Simulation summary

* Cd1 S2 Te1 Zn2 (No. 44): PET-MAD-S 1.6 (machine-learned potential) lowest ω_opt(Γ) (< 0 if imaginary) 46.16 1/cm, lattice thermal conductivity (κxx + κyy + κzz)/3 at 300 K 6.328 W/m-K, orientation-averaged phonon thermal conductivity at 300 K for isotopically pure material 6.530 W/m-K
* Cd1 Hg1 Te2 (No. 115): r²SCAN (remark: doubtful: two programs disagree under PBEsol) c-axis lattice thermal conductivity at 300 K 1.169 W/m-K
* distrontium stannate (No. 64), -2% biaxial strain in the (100) plane: GGA-PBEsol atomic volume 14.4 Å³ per atom
* BaCaCu2Zn2 (P-3m1): PET-MAD-S 1.6 (machine-learned potential) lowest ω_opt(Γ) (< 0 if imaginary) 63.13 1/cm
* Ca1 Li1 P1 (No. 189): GGA-PBEsol me* 0.35 m₀
* molybdenum triboride (No. 166): BLYP atomic volume 9.5 Å³ per atom
* In5 P1 Sb4 (No. 160): HSE (remark: doubtful: it includes the strain energy of another functional's geometry) formation energy -0.21 eV atom⁻¹
* Al1 Ca1 Hf1 Ir2 (No. 119): HSE12s density of states within about 0.2 eV of the Fermi energy 0.383 states/eV per atom
* dicobalt carbide (No. 58), +1.2% uniaxial strain along [100]: GGA-PBEsol lowest ω_opt(Γ) (< 0 if imaginary) 141.2 1/cm
* cadmium carbodiimide (No. 166), +0.75% uniaxial strain along [1-100]: GGA-PBEsol cell parameter a 3.553 Å, unit-cell parameter c 14.51 Å, crystal density 4.812 g/cm³, mean NN distance 1.517 Å, shortest bond length from N to its first coordination sphere 1.236 Å, distance from N to its farthest first-shell neighbor 1.236 Å [experiment: unstrained CdCN2 (R-3m): a = 3.532, c = 14.555 Å (diffraction)]
* Co4 Nb1 Sc1 (No. 216): optPBE-vdW density of states within about 0.2 eV of the Fermi energy 1.330 states/eV per atom
* As1 Au2 O8 P1 (No. 5), +2.4% uniaxial strain along [010]: SCAN+rVV10 (remark: doubtful: it relaxed to a cell whose proportions differ from the given one's by over 8%) E_strain -0.003 meV/atom, stress along the uniaxial loading direction (positive for tension) 0.155 GPa
* C1 Ga1 Nb1 Ti1 (No. 186): PET-MAD-S 1.6 (machine-learned potential) atomic volume 14.0 Å³ per atom
* Ba2InBiO6 (Fm-3m): GGA-PBEsol (remark: without LO-TO splitting) highest-frequency Γ mode without LO–TO splitting 688 1/cm
* NbGe2 (I4/mmm): r²SCAN room-temperature resistivity 12.4 micro-ohm cm [experiment: NbGe2 (CrSi2 type, P6222): resistivity = 67 μΩ cm (298 K)]
* Cu2 Hg1 S4 Si1 (No. 7), +4.5% shear strain between [001] and [010]: HSE lowest ω_opt(Γ) (< 0 if imaginary) 40.48 1/cm